Calculated properties

DyTlSeTe in R3m by HSEsol -> highest spin magnetic moment among all atomic sites 4.767 μB
SbCo2GaO6 in R3 by r2SCAN meta-GGA -> highest spin magnetic moment among all atomic sites 2.690 μB
Mg$_{23}$Eu$_6$B in Fm$\bar{3}$m by PBE+U -> highest spin magnetic moment among all atomic sites 6.780 μB
β-chromium orthophosphate by r2SCAN meta-GGA -> highest spin magnetic moment among all atomic sites 2.870 μB [lab value: ordered moment = 2.5 μB (β, CrVO4 type, for Cr, neutron diffraction)]
Ru$_3$Ge in Pm$\bar{3}$m by BLYP (remark: doubtful) -> highest spin magnetic moment among all atomic sites 0.258 μB
LuCo$_6$Ge$_6$ in P6/mmm by DFT (PBE) -> highest spin magnetic moment among all atomic sites 0.000 μB
CaCoBO4 in Ccc2 by PBE+U -> highest spin magnetic moment among all atomic sites 2.940 μB
dimanganese diphosphate in P2$_1$/c by r2SCAN meta-GGA (remark: not the ground state) -> highest spin magnetic moment among all atomic sites 4.567 μB
MgNiO$_2$ in R$\bar{3}$m, +1.2% biaxial strain in the (0001) plane by DFT (PBEsol) -> highest spin magnetic moment among all atomic sites 1.510 μB, energy relative to the unstrained structure 2.637 meV per atom, average in-plane stress (tensile positive) 4.084 GPa
LaBiFe$_2$O$_6$ in R3, +2% biaxial strain in the (0001) plane, other dimensions held by DFT-LDA -> highest spin magnetic moment among all atomic sites 3.891 μB
nickelous iodide, ultrathin sheet by r2SCAN meta-GGA -> highest spin magnetic moment among all atomic sites 1.453 μB
SrTi$_2$B$_2$O$_7$ in R32 by r2SCAN0 -> highest spin magnetic moment among all atomic sites 0.956 μB
BaSr2Mn2O6 in I4/mmm by r2SCAN meta-GGA -> highest spin magnetic moment among all atomic sites 3.630 μB
MnP$_2$O$_7$ in P6$_3$/m, spins ferromagnetic by PBE+U -> highest spin magnetic moment among all atomic sites 3.038 μB
Y$_4$ZrCo$_{25}$ in Cmmm by DFT (PBE) -> highest spin magnetic moment among all atomic sites 1.550 μB
copper chromium disulfide in R$\bar{3}$m by DFT (PBEsol) -> highest spin magnetic moment among all atomic sites 2.809 μB [lab value: CuCrS2 (R3m): ordered moment = 2.37 μB (for Cr, by neutron diffraction)]